DFT results

When hexagonal Sc7P3 (P63mc, #186) is calculated with r2SCAN+rVV10, from the optical spectrum, the free-carrier plasma frequency ωp is 1.18 eV.
We ran PBEsol, from the optical spectrum on tetragonal La2Te (I4/mmm, #139) (wavelength: 633, thickness: 10) and found that its free-carrier plasma frequency ωp is 3.50 eV.
When orthorhombic Ba2ScAs2 (Ibam, #72) is calculated with r2SCAN, from the optical spectrum, the free-carrier plasma frequency ωp is 1.45 eV.
When tetragonal La4Cu3Bi8 (P-42m, #111) is calculated with r2SCAN, from the optical spectrum, the free-carrier plasma frequency ωp is 4.50 eV.
We ran r2SCAN, from the optical spectrum on NiAs-type IrSn (P63/mmc) and found that its free-carrier plasma frequency ωp is 6.45 eV.
When orthorhombic LaSnBi (Cmcm, #63) is calculated with r2SCAN+rVV10, from the optical spectrum, the free-carrier plasma frequency ωp is 4.65 eV.
We ran r2SCAN, from the optical spectrum on orthorhombic Tb2Os2Al (Immm, #71) and found that its free-carrier plasma frequency ωp is 3.91 eV.
We ran r2SCAN, from the optical spectrum on cubic Nb2CuAl3 (P4332, #212) and found that its free-carrier plasma frequency ωp is 1.94 eV.
We ran r2SCAN, from the optical spectrum on Ti3WN4 (Pm-3m) and found that its free-carrier plasma frequency ωp is 8.43 eV.
We ran r2SCAN, from the optical spectrum on monoclinic Ta4BS5 (C2/m, #12) and found that its free-carrier plasma frequency ωp is 2.52 eV.
When hexagonal tantalum monosulfide (P-6m2, #187) is calculated with r2SCAN, from the optical spectrum, the free-carrier plasma frequency ωp is 6.90 eV.
We ran r2SCAN, from the optical spectrum on Sr3Au8Sn3 (Pnnm) and found that its free-carrier plasma frequency ωp is 3.06 eV.
When trigonal In2Sb2Se5 (P-3m1, #164) is calculated with r2SCAN+rVV10, from the optical spectrum, the free-carrier plasma frequency ωp is 1.81 eV.
We ran r2SCAN, from the optical spectrum on tetragonal LaInO (P4/nmm, #129) and found that its free-carrier plasma frequency ωp is 4.39 eV.
We ran r2SCAN, from the optical spectrum on hexagonal TaW2 (P63/mmc, #194) and found that its free-carrier plasma frequency ωp is 3.56 eV.
When hexagonal Ba2Au7In12 (P-6, #174) is calculated with r2SCAN, from the optical spectrum, the free-carrier plasma frequency ωp is 3.75 eV.
When cubic Ni2FeO4 (Fd-3m, #227) is calculated with r2SCAN, from the optical spectrum, the free-carrier plasma frequency ωp is 1.83 eV.
We ran r2SCAN+D4, from the optical spectrum on 1T-titanium(IV) selenide and found that its free-carrier plasma frequency ωp is 1.56 eV. Experiment gives it a plasma energy of 0.992 eV (single crystal, in the basal plane, 300 K, Drude-Lorentz fit to infrared reflectance).
We ran r2SCAN+rVV10, from the optical spectrum on tetragonal Ba2ZnIn7 (P-4m2, #115) and found that its free-carrier plasma frequency ωp is 3.97 eV.
When Nd2Mg (Cmcm) is calculated with r2SCAN, from the optical spectrum, the free-carrier plasma frequency ωp is 2.67 eV.
We ran r2SCAN, from the optical spectrum on monoclinic Sr2PtAs2 (C2/m, #12) and found that its free-carrier plasma frequency ωp is 2.59 eV.
We ran r2SCAN, from the optical spectrum on monoclinic La4Mg3Co2 (P2/m, #10) and found that its free-carrier plasma frequency ωp is 2.05 eV.
When trigonal Bi2CoO6 (P321, #150) is calculated with r2SCAN, from the optical spectrum, the free-carrier plasma frequency ωp is 1.35 eV.
When HoIrSi2 (Cmcm) is calculated with r2SCAN, from the optical spectrum, the free-carrier plasma frequency ωp is 5.24 eV.
We ran r2SCAN, from the optical spectrum on monoclinic Pd8AuTe2 (C2/m, #12) and found that its free-carrier plasma frequency ωp is 3.86 eV.
We ran r2SCAN, from the optical spectrum on monoclinic Hf2CoCuGe2 (P21/m, #11) (wavelength: 633, thickness: 10) and found that its free-carrier plasma frequency ωp is 1.63 eV.
When monoclinic Lu2Mo2C3 (C2/m, #12) is calculated with r2SCAN, from the optical spectrum, the free-carrier plasma frequency ωp is 2.80 eV.
We ran r2SCAN, from the optical spectrum on rhombohedral Bi3S4 (R-3m, #166) and found that its free-carrier plasma frequency ωp is 2.88 eV.
We ran r2SCAN, from the optical spectrum on ZrZn2Ge2 (Cmcm) and found that its free-carrier plasma frequency ωp is 3.73 eV.
We ran r2SCAN, from the optical spectrum on tetragonal HfGeTe (P4/nmm, #129) and found that its free-carrier plasma frequency ωp is 2.90 eV.
We ran r2SCAN, from the optical spectrum on TmTl7 (Fm-3m) and found that its free-carrier plasma frequency ωp is 5.70 eV.
When tetragonal BaCu9Ge4 (I4/mcm, #140) is calculated with r2SCAN, from the optical spectrum, the free-carrier plasma frequency ωp is 3.27 eV.